DFT results

LaHf2Ga2 in I4/mmm, No. 139 was studied in MS-PBEl, where its formation energy equals -0.40 eV per atom.
ZrTaPd10 in C2/m was studied in r2SCAN meta-GGA, where its formation energy equals -0.52 eV per atom.
Within r2SCAN meta-GGA, ordered MgS0.2Se0.8 in R3m, No. 160 is found to have a hole mass (harmonic mean over directions) of 0.708 m_e.
ordered Y2Se2.5S0.5 in P-1, No. 2 was studied in GGA-PBEsol, where its formation energy equals -1.91 eV per atom.
Sc3AgGa2 in P4/mmm, No. 123 was studied in GAM, where its density of states within about 0.2 eV of the Fermi level equals 0.704 states/eV per atom.
Within r2SCAN meta-GGA, CdRhNiTl in F-43m, No. 216 (remark: without LO-TO splitting) is found to have a highest zone-center phonon of 173 cm⁻¹.
In experiments on BiInS3 (Pnma), the band gap is 1.3 eV (film, 500 nm, optical absorption). Within DD-r²SCANH, BiInS3 in P21/m is found to have a calculated band gap of 2.10 eV.
Within HSE06 hybrid DFT, PdPt5Cu2 in I4/mmm, No. 139 is found to have a volume of 14.3 Å³ per atom.
BaAu2Ga2 in I4/mmm, No. 139 was studied in HSE06 hybrid DFT, where its lowest optical phonon at the zone centre (negative if imaginary) equals 56.17 cm⁻¹.
zinc-blende GaSb in F-43m was studied in HSE06 hybrid DFT, where its volume equals 28.9 Å³ per atom.
Al3P2As in P3m1 was studied in DFT-LDA, where its hole mass (harmonic mean over directions) equals 0.310 m_e, its shear modulus (Hill average) equals 45.17 GPa, its Young's modulus (Hill average) equals 115.2 GPa, its elastic constant C11 equals 154.5 GPa and its elastic constant C12 equals 55.50 GPa.
Within HSE12s, ordered ZrNbAl0.75Ga0.25 in Amm2, No. 38 is found to have a density of states within about 0.4 eV of the Fermi level of 0.690 states/eV per atom.
Within PET-OMat-S (machine-learned potential), Ag5SnSb in P4/mmm, No. 123 (remark: doubtful: it relaxed to a cell whose proportions differ from the given one's by over 8%) is found to have a bulk modulus of 68 GPa.
Within r2SCAN meta-GGA, Sr2MgLi in P4mm, No. 99 (remark: doubtful) is found to have a Drude plasma energy (along c) of 3.096 eV.
BiInSb2Se6 in R3m was studied in rVV10, where its lowest optical phonon at the zone centre (negative if imaginary) equals 19.75 cm⁻¹.
Within r2SCAN meta-GGA, MnRh2Al3 in P4/mmm, No. 123 is found to have a volume of 13.4 Å³ per atom.
AlBNP in Pmc21, No. 26 (+2% isotropic strain within the (001) plane) was studied in r2SCAN meta-GGA, where its lattice constant a equals 3.288 Å, its lattice constant b equals 5.828 Å, its lattice constant c equals 4.959 Å, its density equals 2.893 g/cm³, its mean distance to the nearest neighbour equals 1.791 Å and its shortest distance from P to its first shell of neighbours equals 2.060 Å.
TiNbAu in P4/nmm, No. 129 (P = 4 GPa) was studied in HSE06 hybrid DFT, where its calculated band gap equals 0.00 eV.
Within r²SCAN+SOC, AgTe2S in Cm, No. 8 is found to have a volume of 26.9 Å³ per atom.
Within r2SCAN meta-GGA, In4GaN3As2 in R3m, No. 160 is found to have a density of states within about 0.2 eV of the Fermi level of 0.148 states/eV per atom.
BaIn2TeSe3 in C2 was studied in r2SCAN meta-GGA, where its highest zone-centre vibration of the computed cell equals 230.6 cm⁻¹ and its energy of mixing from BaIn2Te4 and BaIn2Se4 in the I422 structure equals 11.52 meV/atom.
Within GGA-PBEsol, AlPtCu4 in F-43m, No. 216 is found to have a volume of 12.5 Å³ per atom.
Within PBEsol+SOC, Ti2CuAl3 in R-3m is found to have a density of states within about 0.2 eV of the Fermi level of 0.970 states/eV per atom, a largest spin moment on one atom of 0.181 μB and a largest orbital moment on one atom, in size of 0.003 μB.
Within r²SCAN+SOC, ordered Ba0.5Sr0.5AgZn in P-3m1, No. 164 is found to have a formation energy of -0.26 eV per atom.